Simulation summary

formula, space group, method, volume [Å³ per atom], observed
rock-salt LaSb, Fm-3m, PBEsol, 34, volume 34.17 Å³/atom (diffraction)